DFT results

According to DFT-PBE, MgGaTe2I (P2/m) (remark: doubtful) has an electronic density of states near the Fermi level (within about 0.2 eV) of 0.125 states/eV per atom.
According to DFT-PBEsol, IrNiSi2 (Pmm2) (+2% biaxial strain in the (001) plane) has a volume of 12.8 Å3/atom.
At the DFT-PBEsol level, anatase-type ZrO2 (I41/amd) (+3% uniaxial strain along [001], other dimensions held) shows a mean nearest-neighbour (NN) spacing of 2.079 Å, a shortest Zr–neighbor distance in the first coordination shell of 2.079 Å and a longest Zr bond length in the first coordination shell of 2.179 Å.
According to DFT-PBEsol, an isolated sheet of ZrSnS2Se2 (remark: doubtful) has an E_vac − EF of 6.05 eV.
At the DFT (r2SCAN) level, Ga4Br7 (R-3m) shows an electron band mass of 0.59 m₀.
At the HSE03 level, ordered CaHf0.5Zr0.5O3 (P4/mmm) shows a calculated band gap Eg of 4.77 eV.
At the PBE+D3(BJ) level, WMoS2Se2 (P-6m2) (at 2 GPa) (remark: without LO-TO splitting) shows a highest-frequency Γ mode without LO–TO splitting of 460 cm-1.
At the DFT-PBEsol level, TiSi (Cmmm) shows an electronic density of states near the Fermi level (within about 0.2 eV) of 0.570 states/eV per atom and a mean Fermi speed of 4.438 10⁵ m/s.
At the SevenNet-l3i5 (machine-learned potential) level, Li4SnH4 (I4/m) (remark: doubtful: it relaxed to a cell whose proportions differ from the given one's by over 8%) shows a volume of 11.0 Å3/atom.
At the DFT (r2SCAN) level, MnS (Cmc2_1) shows a net magnetization of 0.00 Bohr magnetons per atom.
At the PBE+D3(BJ) level, ZrCSi2Te8 (P3m1) shows a density ρ of 3.029 g cm⁻³, a mean nearest-neighbour (NN) spacing of 2.408 Å, an a-axis lattice constant of 7.436 Å, a cell parameter along the c axis of 13.51 Å and an average nearest-neighbor distance at the 4-coordinate Zr site of 2.736 Å.
At the DFT-PBE level, thortveitite-type In2Ge2O7 (C2/m) (at 7.5 GPa) shows a volume of 12.8 Å3/atom. As measured, In2Ge2O7 (C2/m) at ambient pressure has a volume of 12.54 Å³/atom (diffraction).